- potassium ozonide (I4/mcm): DFT-PBE mean atomic volume 17.5 Å^3/atom [experiment: volume 16.35 Å³/atom (diffraction)]
- InAgCs₂Br₃Cl₃ (Cmcm): DFT-PBEsol mean atomic volume 30.5 Å^3/atom
- Ti₄CN₃ (C2/m): DFT-PBEsol DOS near EF (about ±0.2 eV) 0.359 states/eV per atom
- vacancy-ordered double perovskite Cs2PtCl6 (Fm-3m): DFT-PBE computed minimum direct band gap 1.832 eV [experiment: optical gap 2.16 eV (powder)]
- β-silicon nitride, uniaxial strain ε = +1.6% along [0001]: GFN1-xTB (tight binding) computed minimum direct band gap 5.356 eV [experiment: unstrained Si3N4 (cubic spinel, Fd-3m): band gap 4.8 eV (powder, soft X-ray absorption and emission spectroscopy)]
- GaTlPAs (Pmm2), biaxially strained by +1.5% in the (001) plane: AM05 (remark: without LO-TO splitting) top zone-centre optical mode 298 cm⁻¹
- YScIn2N4 (R-3m), -3% uniaxial strain along [11-20]: DFT (LDA) computed band gap Eg 1.54 eV
- intermetallic Fe₆CoPt (P4/mmm), biaxially strained by +3% in the (001) plane: PET-OMat-S (machine-learned potential) ΔE vs. the undeformed cell 11.96 meV/atom, direction-averaged in-plane stress σip (positive for tension) 5.177 GPa